Computed values

Q: What does PBEsol give for Ca₂LiIn₃Al₄ (P-4m2)?
A: The volume per atom is 23 Å³ per atom.

Q: What does PBEsol give for LiZn₂ScO₄ (I-42m) (remark: doubtful; without LO-TO splitting)?
A: The ω_max(Γ) is 609 cm⁻¹.

Task: estimate the r²SCANh result for SrCaPb (Pnma) (applied [010]–[001] shear of +1.2%).
Answer: computed direct gap Eg,dir 0.933 eV

Q: What does HSE06 give for MgGa₂O₄ (magnesium gallium oxide) (Cmce)?
A: The volume per atom is 11 Å³ per atom.

When unstrained C18H10Cl2O2S2 (P-1) is measured, the volume is 11.20 Å³/atom (130 K, diffraction).
Q: What does rVV10 give for C18H10Cl2O2S2 (P-1) (-2.4% uniaxial strain along [100])?
A: The volume per atom is 11 Å³ per atom.

Q: What does LDA give for ordered CdS₀.₂₅Te₀.₇₅ (P-43m)?
A: The computed direct gap Eg,dir is 0.498 eV.

Task: estimate the HSE06+D3 result for CF4 (Cmc21) (at 2 GPa) (remark: doubtful).
Answer: hole effective mass (harmonic mean over directions) 6.723 m_e

Q: What does PET-MAD-S 1.6+D3(BJ) (machine-learned potential) give for Ag2ZrCl6 (R-3)?
A: The formation energy is -1.5 eV/atom.